orthorhombic CN2NbTaV (Amm2), (010) biaxial strain, ε_∥ = +3%, ε_⊥ = 0 / SCAN / density of states within about 0.4 eV of the Fermi level: 0.290 states/eV per atom
orthorhombic N2OTi2 (Cmc21) / GGA-PBEsol (remark: doubtful: it includes the strain energy of another functional's geometry) / formation energy: -1.9 eV/atom
rock-salt AlP / GFN1-xTB (tight binding) / volume: 17 Å³/atom
alpha-Sn (Fd-3m) / GFN1-xTB (tight binding) / volume: 34 Å³/atom [observed: volume 34.19 Å³/atom (diffraction)]
trigonal AlIn2Sb3 (P3m1) / WC (remark: doubtful: the gap is so narrow that the bands may be crossed or inverted) / calculated band gap: 0.1 eV
monoclinic CuO6ScSi2 (C2/c) / GGA-PBE / hole mass (harmonic mean over directions): 3.040 m_e
tetragonal BGaSb2 (P-4m2) / PET-OMAD-S (machine-learned potential) / volume: 23 Å³/atom
rhombohedral MnO3Zn (R32), (0001) biaxial strain, ε = -1.5% / GGA-PBEsol / largest spin moment on one atom: 2.224 μB / energy relative to the unstrained cell: 4.729 meV/atom / mean in-plane stress, positive in tension: -5.348 GPa
hexagonal AsLi6P (P-6m2), (10-10) biaxial strain, ε = +3% / PET-MAD-S 1.6 (machine-learned potential) / volume: 16 Å³/atom
tetragonal AsRbSZn2 (I-4m2) / mBJ+SOC / hole mass (harmonic mean over directions): 0.377 m_e
orthorhombic HfO8TiZr2 (Pmm2), 2.5 GPa / SevenNet-l3i5+D3(BJ) (machine-learned potential) / volume: 11 Å³/atom
rock-salt SeY / GGA-PBEsol / elastic constant C44: 14.32 GPa
rhombohedral GaIn3S6 (R3) / vdW-DF-cx / calculated smallest direct gap: 0.352 eV
monoclinic O2Ti (C2/m), lattice fixed to that of ZrO2 / r²SCAN (remark: doubtful: a control may not isolate what it is meant to, or may not be quite as described) / hole mass (harmonic mean over directions): 2.200 m_e [observed: unstrained O2Ti (anatase, I41/amd): hole mass 0.8 m_e (298 K)]
CuSiO3 (Ibam) / GGA-PBE / density: 3.855 g/cm³ / mean distance to the nearest neighbour: 1.702 Å / lattice constant a: 8.493 Å / lattice constant b: 10.18 Å / lattice constant c: 5.568 Å / mean distance from the Cu site to its 4 nearest neighbours: 1.938 Å
rhombohedral CrFeLuO4 (R3m), uniaxial [0001] strain of +1.2% / GGA-PBE / lattice constant a: 3.427 Å / lattice constant c: 25.48 Å / density: 6.666 g/cm³ / mean distance to the nearest neighbour: 2.023 Å / shortest distance from O to its first shell of neighbours: 1.980 Å / longest distance from O to its first shell of neighbours: 2.058 Å